Computed values

Task: estimate the PBE0@PBE result for the (110) surface of 3C-SiC [#216] (6.2 Å slab, dangling bonds saturated with H).
Answer: ionization energy 6.1 eV

Task: estimate the WC result for a free-standing 2D crystal of WSSe [#160] (3L).
Answer: calculated smallest direct gap 0.925 eV
In the lab, WSSe (alloy, P63/mmc) shows an optical gap of 1.77 eV (1 layer, micro-photoluminescence peak).

Q: What does DFT (PBE) give for the (010) surface of Al2PSb [#8] (film 6.2 angstroms in thickness)?
A: The ionization energy is 5.2 eV.

Task: estimate the HSE06@PBE result for Ga2AlSbAs2 [#44].
Answer: calculated smallest direct gap 1.117 eV

Task: estimate the PBE0@PBE result for defect chalcopyrite CdGa2Se4 [#82].
Answer: calculated widest gap near the Fermi level 2.914 eV and calculated gap between filled and empty levels 2.914 eV
Experiment gives it a band gap of 2.43 eV.

Q: What does PBE+rVV10L give for the (10-10) surface of WZ InP (film 14.4 angstroms in thickness)?
A: The ionization energy is 5.1 eV.
As measured, InP (phase not stated) has an ionisation energy of 5.69 eV (photothreshold).

Task: estimate the DFT (PBEsol) result for the (11-20) surface of Ag2Al5 [#166] (film 5.7 angstroms in thickness) (remark: doubtful: the cells may differ in a second way, such as a distortion that only some of them made, so their differences needn't come from the stated change).
Answer: surface energy 1.0 J/m2

Q: What does optB86b-vdW give for the (101) surface of reidite (ZrSiO4) [#88] (film 12.9 angstroms in thickness)?
A: The electron affinity is 2.5 eV.

Q: What does DFT (PBEsol) give for the (001) surface of rocksalt VC [#225] (film 16.5 angstroms in thickness)?
A: The density of states within about 0.2 eV of the Fermi level is 0.549 states/eV per atom.

Task: estimate the PBE+D3(BJ) result for a free-standing 2D crystal of SbGaSe2Te [#160] (1L).
Answer: cleavage energy 0.5 J/m2

Q: What does HSE06@PBE give for the (100) surface of SiO2 [#33] (film 5.1 angstroms in thickness)?
A: The ionization energy is 9.8 eV.
In experiments on SiO2 (amorphous), the ionisation energy is 9.4 eV.

Q: What does DFT (PBE) give for a neutral P vacancy (site 3 of 4) in Ga3Al2P4As [Cm] (30-atom cell)?
A: The net spin moment of the cell is 1 μB and the largest spin moment on one atom is 0.112 μB.

Q: What does vdW-DF2 give for the (11-20) surface of KCaCO3F [P-6m2] (10.3 Å film)?
A: The electron affinity is 2.0 eV.

Q: What does DFT (r2SCAN) give for a free-standing 2D crystal of CdI2-type SnSe2 (4L)?
A: The mean electron effective mass is 0.33 m_e.

Q: What does DFT (r2SCAN) give for a free-standing 2D crystal of BAs [#194] (1L)?
A: The electron affinity is 4.1 eV.

Q: What does DFT (r2SCAN) give for BaSrZrRuO6 [#8]?
A: The net magnetic moment is 0.2 μB/atom.

Q: What does DFT (LDA) give for PbTiCl3I3 [#143]?
A: The volume is 32 Å³/atom.

Q: What does DFT (r2SCAN) give for AgTa2Sb3 [#115]?
A: The density of states within about 0.4 eV of the Fermi level is 0.472 states/eV per atom.

Q: What does revPBE give for a neutral Lu monovacancy in Li2LuIn [#225] (32-atom simulation cell, with respect to the elemental phases) (remark: doubtful: it includes the strain energy of another functional's geometry)?
A: The formation energy is 0.1 eV.

Task: estimate the DFT (PBEsol) result for a neutral native O interstitial in rutile RuO2 (24-atom simulation cell).
Answer: largest shift of a host atom 0.679 Å

Task: estimate the DFT (PBEsol) result for the (11-20) surface of ZrCrCN [#156] (film 7.6 angstroms in thickness).
Answer: density of states within about 0.2 eV of the Fermi level 0.584 states/eV per atom, spin polarisation near the Fermi level 9.81 % and largest spin moment on one atom 0.881 μB

Q: What does DFT (PBEsol) give for PtNiTe2 [#160]?
A: The lattice constant a is 3.875 Å and the lattice constant c is 19.20 Å.

Task: estimate the optB88-vdW result for the (110) surface of GaTaO4 [#141] (film 9.1 angstroms in thickness) (remark: doubtful: it includes the strain energy of another functional's geometry).
Answer: surface energy 1.1 J/m2

Task: estimate the DFT (PBEsol) result for the (100) surface of HgZn2S2Se [#44] (film 5.9 angstroms in thickness).
Answer: electron affinity 4.1 eV

Task: estimate the DFT (r2SCAN) result for the (010) surface of SnGe2Te3 [#8] (film 6.5 angstroms in thickness) (remark: doubtful: it includes the strain energy of another functional's geometry).
Answer: surface energy 0.3 J/m2

Task: estimate the DFT (PBE) result for tetragonal HfO2.
Answer: lattice constant c 5.229 Å, density 10.38 g/cm³ and mean distance from Hf to its 4 nearest neighbours 2.064 Å
In the lab, HfO2 (tetragonal, P42/nmc) shows a density of 10 g/cm³ (high-temperature form).

Task: estimate the PET-MAD-S 1.6 (machine-learned potential) result for the (111) surface of Ag3Zn [Pm-3m] (9.2 Å film).
Answer: surface energy 0.9 J/m2

Q: What does DFT (r2SCAN) give for Mg3Sn [#194]?
A: The density of states within about 0.4 eV of the Fermi level is 0.392 states/eV per atom.

Q: What does PET-OMat-S (machine-learned potential) give for the (110) surface of Na2Te [#225] (film 10.2 angstroms in thickness)?
A: The surface energy is 0.3 J/m2.

Task: estimate the PET-MAD-S 1.6 (machine-learned potential) result for InAuPdSn [#156].
Answer: formation energy -0.4 eV/atom

Q: What does PET-MAD-S 1.6 (machine-learned potential) give for TiS2 [#122]?
A: The formation energy is -1.3 eV/atom.
In the lab, TiS2 (P-3m1) shows a formation enthalpy of -400.8 kJ/mol (298.15 K).

Q: What does DFT (PBEsol) give for D023 ZrAl3 [#139]?
A: The volume is 17 Å³/atom.
Measurements on it find a volume of 17.34 Å³/atom (diffraction).